Within DFT-PBEsol, manganese diboride [P6/mmm, no. 191] is found to have an electronic density of states near the Fermi level (within about 0.4 eV) of 0.272 states/eV per atom and a highest spin magnetic moment among all atomic sites of 2.172 μ_B. In the lab, it shows an ordered moment of 2.6 μB (powder, for Mn, neutron diffraction). Within DFT-PBEsol, RhAl [P3m1] is found to have an electronic density of states near the Fermi level (within about 0.2 eV) of 0.700 states/eV per atom, a mean carrier speed at the Fermi energy of 4.639 10⁵ m/s, an orientationally averaged unscreened plasma frequency of 5.941 eV, a basal-plane Drude plasma energy ħω_p of 6.786 eV, a c-axis Drude plasma frequency of 3.711 eV and a product of resistivity and electron mean free path, averaged over directions of 7.726 10⁻¹⁶ Ω m². Within PET-MAD-S 1.6 (machine-learned potential), NaLiB2Br8 [Amm2] is found to have a ΔE_f of -1.07 eV atom⁻¹. Cd2SeTe [P3m1, no. 156] was studied in PBE+D3(BJ) (remark: without LO-TO splitting), where its highest Γ-point phonon frequency equals 176 cm⁻¹.